DFT (PBE) predicts that MnCuZnAl (P4mm, #99) (P = 4 GPa) has a volume of 12.8 Å³ per atom.
SevenNet-l3i5 (machine-learned potential) predicts that CoAs (Pnma) (+3% biaxial strain in the (001) plane, other dimensions held) has an energy relative to the unstrained cell of 24.72 meV/atom and a mean in-plane stress, positive in tension of 9.218 GPa.
LAK gives Na2TaNbO6 (P4/mmm, #123) (-3% biaxial strain parallel to (001)) a calculated smallest direct gap of 2.861 eV.
DFT (PBEsol) gives SnSi6Ge7 (R3) (-0.8% biaxial strain in the (0001) plane) a calculated band gap of 0.45 eV.
PBE0@PBE predicts that SnCSiO6 (P2, #3) has a calculated smallest direct gap of 5.184 eV.
DFT (PBE) gives FeIr2Ni4Ge (P4/mmm, #123) a formation energy of -0.12 eV per atom.
DFT (PBEsol) gives SiMo4Ge7 (Pm, #6) a shortest distance from Si to its first shell of neighbours of 2.485 Å and a longest distance from Si to its first shell of neighbours of 2.656 Å.
DFT-LDA predicts that SnGeBi2S5 (R3m, #160) has a volume of 23.7 Å³ per atom.
revTPSS predicts that Pb3Zn2S3Se2 (R3m, #160) (lattice parameters set to Cd3Zn2S3Se2 values) (remark: doubtful: a control may not isolate what it is meant to, or may not be quite as described) has a calculated smallest direct gap of 0.615 eV.
PBE+D3(BJ) predicts that w-InN (+1.5% biaxial strain parallel to (10-10)) has a volume of 16.2 Å³ per atom. When unstrained InN (P63mc) is measured, the volume is 15.39 Å³/atom (diffraction).
DFT (PBE) gives CoNiSi2As2 (R3m, #160) a formation energy of -0.16 eV per atom.
SevenNet-0 (machine-learned potential) predicts that GaSc2InN4 (P4/mmm, #123) has a volume of 11.6 Å³ per atom.
DFT (PBE) gives CsY2CuS4 (Cmcm, #63) (remark: doubtful: it includes the strain energy of another functional's geometry) a formation energy of -1.66 eV per atom.
HSE06+D3(BJ) gives LaNbO4 (P-4m2, #115) a calculated band gap of 2.82 eV. When LaNbO4 (monoclinic fergusonite, C2/c) is measured, the band gap is 4.35 eV (powder, UV-vis diffuse reflectance).
SevenNet-0 (machine-learned potential) predicts that LaTaO4 (P-4m2, #115) (P = 4.5 GPa) has a volume of 12.1 Å³ per atom. In experiments on LaTaO4 (Cmc21) at ambient pressure, the volume is 13.63 Å³/atom (diffraction).
DFT-LDA predicts that Hf3Zr2Se10 (P-3m1, #164) (-0.5% biaxial strain parallel to (0001)) (remark: doubtful: the gap is so narrow that the bands may be crossed or inverted) has a calculated band gap of 0.02 eV.
PET-OMAD-S (machine-learned potential) predicts that a 2D sheet of CrMoO6 (ε_biax = +0.5% in plane) has an energy relative to the unstrained cell of 0.219 meV/atom and a mean in-plane stress, positive in tension of 0.403 N/m.
r2SCAN meta-GGA predicts that Cu2S (Pn-3m, #224) has a calculated band gap of 1.69 eV. In the lab, Cu2S (phase not stated) shows a band gap of 1.2 eV.
HSE06@PBE predicts that GeSi2N4 (Imma, #74) (+1.6% biaxial (001) strain at constant perpendicular cell length) has a calculated smallest direct gap of 2.899 eV.
SevenNet-0 (machine-learned potential) gives Cu2NiSn (Amm2) (-1% biaxial strain in the (001) plane) an energy relative to the unstrained cell of 1.210 meV/atom and a mean in-plane stress, positive in tension of -1.390 GPa.
HSE06@PBE predicts that InNbO4 (Cmmm, #65) (+2% biaxial strain parallel to (001)) has a calculated band gap of 3.89 eV.
DFT (PBE) gives SnSi6C7 (R3m, #160) a calculated smallest direct gap of 2.327 eV.
DFT (PBE) predicts that Sc2InYN4 (P2/m) has a formation energy of -1.27 eV per atom.
r2SCAN meta-GGA gives InGaO3 (Cm, #8) a mean electron effective mass of 0.21 electron masses.